Relaxed structures from a DFT study of interstitial As in GeSi (F-43m)

They can include metastable forms and reference structures, such as a clean host or a free molecule. Learned potentials proposed many of the starting structures, and made any amorphous part.

A periodic cell (AsGe27Si27, charge -1), relaxed in r2SCAN with forces of up to 0.28 eV/Å left:
55
Lattice="-8.3202 0 8.3202 0 8.3202 8.3202 -8.3202 8.3202 0" pbc="T T T"
As -8.035 9.082 2.464
Ge -8.296 5.62 2.733
Ge -2.793 0.042 2.803
Ge -5.541 2.808 2.763
Ge -2.703 5.454 2.775
Ge -0.222 2.937 3.028
Si -6.973 7.177 4.018
Si -4.176 4.19 4.187
Si -9.879 9.775 4.332
Ge -5.614 5.672 5.437
Ge -8.308 2.829 5.511
Ge -11.087 5.577 5.538
Ge -8.316 13.777 5.493
Ge -8.352 8.367 5.577
Ge -2.936 2.775 5.701
Si -6.946 4.272 6.869
Si -4.155 6.927 6.907
Si -9.716 6.97 6.949
Si -6.928 9.729 6.942
Si -9.738 12.498 6.943
Si -12.63 9.701 7.081
Ge -5.58 2.99 8.342
Ge -8.33 5.573 8.318
Ge -11.08 8.332 8.323
Ge -5.529 8.324 8.304
Ge -8.308 11.13 8.314
Ge -11.029 13.959 8.355
Si -14.652 9.253 9.106
Si -9.679 4.134 9.674
Si -12.301 6.802 9.664
Si -6.925 6.955 9.698
Si -9.69 9.738 9.697
Si -4.166 9.725 9.706
Si -6.92 12.522 9.695
Si -12.433 12.579 9.719
Si -9.629 15.434 9.708
Ge -13.582 8.208 11.021
Ge -5.544 5.577 11.105
Ge -8.312 8.336 11.087
Ge -11.056 11.151 11.078
Si -12.408 9.727 12.438
Si -9.674 12.563 12.445
Si -9.673 6.908 12.456
Si -6.923 9.737 12.467
Si -15.198 12.468 12.476
Si -12.501 15.292 12.489
Ge -11.062 8.298 13.842
Ge -13.836 11.05 13.841
Ge -5.559 8.328 13.865
Si -15.213 15.128 15.107
Si -9.664 9.727 15.194
Si -12.438 12.448 15.223
Ge -8.267 8.203 16.385
Ge -11.057 11.052 16.627
Ge -13.818 13.842 16.603

A periodic cell (AsGe27Si27, atomic moments summing to 0.5 μB), relaxed in r2SCAN with forces of up to 0.17 eV/Å left:
55
Lattice="-8.3202 0 8.3202 0 8.3202 8.3202 -8.3202 8.3202 0" pbc="T T T"
Ge -5.516 8.254 2.796
Ge -0.827 3.314 3.616
Si -4.118 4.114 4.137
Si -6.908 6.862 4.148
Si -9.747 9.485 4.184
Ge -5.51 5.478 5.521
Ge -2.757 8.28 5.529
Ge -11.07 11.011 5.527
Ge -5.532 11.042 5.524
Ge -8.267 8.236 5.551
Si -6.898 4.113 6.913
Si -9.689 6.902 6.917
Si -4.134 6.881 6.91
Si -12.422 9.647 6.874
Si -6.911 9.666 6.915
Si -9.677 12.434 6.887
Ge -13.764 11.011 8.211
Ge -8.299 5.535 8.276
Ge -11.068 8.28 8.3
Ge -5.519 8.271 8.291
Ge -2.75 11.039 8.307
Ge -8.299 11.053 8.292
Ge -11.067 13.792 8.283
Ge -8.35 16.574 8.29
Si -15.091 9.487 9.537
Si -9.731 4.172 9.671
Si -12.476 6.93 9.683
Si -6.91 6.914 9.687
Si -9.685 9.674 9.681
Si -4.144 9.665 9.684
Si -12.465 12.429 9.668
Si -6.905 12.44 9.679
Si -9.697 15.177 9.679
As -7.363 3.272 10.136
Ge -11.107 16.545 11.035
Ge -11.115 5.572 11.066
Ge -8.295 8.296 11.072
Ge -11.074 11.053 11.064
Ge -5.517 11.054 11.073
Ge -13.822 13.849 11.074
Ge -8.297 13.81 11.07
Si -9.68 6.922 12.463
Si -12.456 9.677 12.46
Si -6.906 9.677 12.46
Si -9.691 12.441 12.462
Si -15.217 12.509 12.516
Si -12.466 15.22 12.461
Ge -8.293 11.054 13.846
Ge -11.071 13.836 13.843
Ge -13.844 16.603 13.842
Ge -16.601 13.899 13.899
Si -9.689 9.678 15.227
Si -12.46 12.465 15.234
Si -15.225 15.263 15.257
Ge -13.849 13.843 16.623
